Simulation summary

1. 2H delafossite CuAlO2: DFT (r2SCAN) r2SCAN electronic dielectric constant 5.25; vs measured: CuAlO2 (R-3m): electronic permittivity 3.6 (single crystal, along c, refractive index from interference fringes)
2. KNdGeS4 (P21): DFT (r2SCAN) r2SCAN electronic dielectric constant 4.57